1. wurtzite GaN, under 3 GPa: Tersoff (force field) volume 11.2 Å³ per atom; vs experiment: GaN (P63mc) at ambient pressure: volume = 11.52 Å³/atom (diffraction)
2. NiAs-type SnCu (P63/mmc), under 4 GPa: GGA-PBEsol volume 17.6 Å³ per atom; vs experiment: SnCu (P63/mmc) at ambient pressure: volume = 19.33 Å³/atom (diffraction)
3. α-Ga2O3: HSE06@PBE calculated smallest direct gap 4.610 eV; vs experiment: smallest direct gap = 5.3 eV (α (corundum))
4. HfN (P63/mmc): GGA-PBE (remark: doubtful) mean Fermi velocity 4.991 10⁵ m/s
5. WC-type ZrS (P-6m2): LDA lowest optical phonon at the zone centre (negative if imaginary) 325.7 cm⁻¹
6. AlBN2 (R3m), (0001) biaxial strain, ε = +0.8%: GGA-PBEsol shear modulus (Hill average) 134.2 GPa, Young's modulus (Hill average) 339.3 GPa, elastic constant C11 398.5 GPa, elastic constant C12 172.3 GPa, elastic constant C13 96.39 GPa
7. NbW3 (Pm-3m): r²SCAN (remark: doubtful: it includes the strain energy of another functional's geometry) formation energy 0.55 eV per atom
8. Sc4Cu3Au (Im-3m): PET-MAD-S 1.6 (machine-learned potential) (remark: doubtful: the cell and its end members may not have kept one structure) energy of mixing from ScAu and ScCu in the Pm-3m structure 4.762 meV/atom
9. ordered ZnS0.5Se0.5 (P-4m2), (001) biaxial strain, ε = -3%: r2SCAN+rVV10 calculated band gap 2.16 eV
10. cubic K3Sb: r2SCAN+D3(BJ) electron effective mass 0.16 electron masses
11. MgO (Fm-3m), (001) biaxial strain, ε = +2.4%: GGA-PBEsol volume 9.7 Å³ per atom; vs experiment: unstrained MgO (Fm-3m): volume = 9.34 Å³/atom (diffraction)
12. rock-salt ScSb (Fm-3m): revTPSS density of states within about 0.2 eV of the Fermi level 0.176 states/eV per atom, mean Fermi velocity 7.041 10⁵ m/s, shear modulus (Hill average) 38.91 GPa, Young's modulus (Hill average) 98.53 GPa, elastic constant C11 171.2 GPa, elastic constant C12 19.70 GPa
13. B2 ScCd (Pm-3m): SCAN volume 21.4 Å³ per atom
14. hexagonal NiTe: GGA-PBEsol resistivity times mean free path, ρλ (in the basal plane) 9.522 10⁻¹⁶ Ω m², resistivity times mean free path, ρλ (along c) 6.085 10⁻¹⁶ Ω m², Poisson's ratio (Hill average) 0.355, longitudinal speed of sound in a polycrystal 4.405 km/s, transverse speed of sound in a polycrystal 2.090 km/s, elastic Debye temperature 268.7 K
15. W2RhAl5 (P4/mmm): r2SCAN+rVV10 (remark: doubtful: it includes the strain energy of another functional's geometry) formation energy -0.14 eV per atom
16. ordered Ga0.5In0.5N (P-4m2): LAK volume 13.9 Å³ per atom
17. ordered Mg0.5Zn0.5S0.5Se0.5 (P3m1), under 6 GPa: revPBE electron effective mass 0.20 electron masses
18. NaSnSi (P4/nmm): PET-MAD-S 1.6 (machine-learned potential) lowest optical phonon at the zone centre (negative if imaginary) 79.38 cm⁻¹
19. zinc blende ZnS (F-43m), uniaxial [001] strain of -3%: LDA volume 18.3 Å³ per atom; vs experiment: unstrained ZnS (F-43m): volume = 20.51 Å³/atom (diffraction)
20. ordered GaP0.5Sb0.5 (P3m1): PET-OMAD-S (machine-learned potential) (remark: without LO-TO splitting) highest zone-center phonon 329 cm⁻¹
21. hcp Re: r²SCAN volume 14.7 Å³ per atom; vs experiment: volume = 14.71 Å³/atom (diffraction)
22. ordered Ga0.5Al0.5P (P3m1): LDA (VWN) hole mass (harmonic mean over directions) 0.311 m_e
23. ordered Ga0.5Al0.5P0.5Sb0.5 (Pmm2), uniaxial [010] strain of -1.2%: TPSS calculated band gap 0.24 eV
24. antiperovskite Sr3NSb (Pm-3m), +2.4% biaxial strain in the (111) plane: PET-OMAD-S+D3(BJ) (machine-learned potential) energy relative to the unstrained cell 10.87 meV/atom, mean in-plane stress, positive in tension 2.669 GPa